A substitutional bismuth impurity at the magnesium site in Mg2Pt3O8 (R-3m) (site fraction 1/4) was studied in GGA-PBEsol, where its energy of substitution equals 4.21 eV.
Within GGA-PBE, Be5Hf (P6/mmm) is found to have an elastic stiffness coefficient c33 of 284.4 GPa, an elastic stiffness coefficient c44 of 163.2 GPa, a ν_H of 0.144, a polycrystalline longitudinal sound velocity of 6.942 km/s, a transverse wave speed c_T in a polycrystalline solid of 4.475 km/s and a Debye temperature derived from elastic moduli of 675.3 K.
TaTe4 (P4/mcc) was studied in SevenNet-0 (machine-learned potential), where its volume per atom equals 30.6 Å³/atom. In the lab, TaTe4 (P4cc) shows a volume of 28.89 Å³/atom (diffraction).
Bi2Cl5F (I4/mmm) was studied in GGA-PBEsol, where its heat of formation equals -1.17 eV/atom.
Within PET-OMat-S (machine-learned potential), In2Ga2AlP5 (R3m) is found to have a compression modulus of 68 GPa.
Within r²SCAN, the neutral germanium vacancy in MgGeO3 (R32) (periodic cell with 40 atoms) is found to have a total spin moment m_s of the cell of 4 Bohr magnetons and a maximum local spin moment of 0.528 Bohr magnetons.
Within GGA-PBEsol, MnCoP (Pnma) is found to have a N(E) within ~0.4 eV of E_F of 0.540 states/eV per atom, a spin polarization around the Fermi energy of -15.51 % and a maximum local spin moment of 2.579 Bohr magnetons.
Within AM05, a neutral P vacancy in Al3PAs2 (P3m1) (24-atom cell) (remark: doubtful: the moment doesn't fit the electron count, so bands are partly filled on this k-mesh) is found to have a total spin moment m_s of the cell of 0.776 Bohr magnetons and a maximum local spin moment of 0.041 Bohr magnetons.
Pt2SSe2Te(010) surface (Cm) (5.7 Å thin film) was studied in GGA-PBEsol, where its N(E) within ~0.2 eV of E_F equals 0.421 states/eV per atom.
The neutral silicon vacancy (8-fold site) in Sr5Si3 (I4/mcm) (32-atom host supercell, Si-rich regime) was studied in PET-MAD-S 1.6 (machine-learned potential), where its energy of formation equals 1.71 eV.
A nanosheet of ordered W0.25Mo0.75S2 (Cm) (2 layers thick) was studied in r²SCAN+rVV10, where its calculated band gap equals 1.29 eV.
ordered Sn0.5Ge0.5O2 (I41md) was studied in GGA-PBEsol, where its volume per atom equals 10.8 Å³/atom.
Within GGA-PBEsol, a substitutional arsenic impurity at the tellurium site (site 1 of 6) in a sheet of BiSb3Te6 (site fraction 1/12) (remark: doubtful: it includes the strain energy of another functional's geometry) is found to have an energy of substitution of 0.93 eV.
Within HSE06@PBE, AgGaSSe (Cc) is found to have a calculated band gap of 1.61 eV. Measurements on AgGaSSe (alloy, I-42d) find a band gap of 2.33 eV (nanostructure, UV-vis absorption edge extrapolation).
Sn3Si2GeC6 (Cm) was studied in GGA-PBE, where its static dielectric constant ε_0 equals 12.6.
Within GGA-PBEsol, WC-type MoP(11-20) surface (6.4 Å thin film) is found to have a N(E) within ~0.2 eV of E_F of 0.741 states/eV per atom.